DFT results

ordered Mo₀.₇₅W₀.₂₅SSe (R3m), point defect P_Se (next to 3 Mo), 1 in 8 by r2SCAN+D3(BJ) -> unit-cell parameter a 6.488 Å, lattice constant c 18.47 Å, ⟨d⟩ from the doped site to its 3 NNs 2.405 Å, relative change in volume per atom -1.877 %
O₇ScSi₂Y (C2), point defect Al_Si, 1 in 6 by r2SCAN -> unit-cell parameter a 6.660 Å, length of lattice vector b 8.793 Å, lattice constant c 4.741 Å, ⟨d⟩ from the doped site to its 4 NNs 1.746 Å, relative change in volume per atom 1.658 %
BaO₃Se (P2₁/m) by PBEsol -> unit-cell parameter a 4.672 Å, length of lattice vector b 5.648 Å, lattice constant c 6.815 Å, density 5.105 g/cc, average nearest-neighbor distance 1.925 Å, β angle of the conventional unit cell 107.1 degrees; vs expt.: a = 4.677, b = 5.645, c = 6.851 Å (single crystal, single-crystal X-ray diffraction, on the paper's own axes)
Ba₂O₆SnZr (P4/mmm) by LDA -> unit-cell parameter a 5.825 Å, lattice constant c 4.149 Å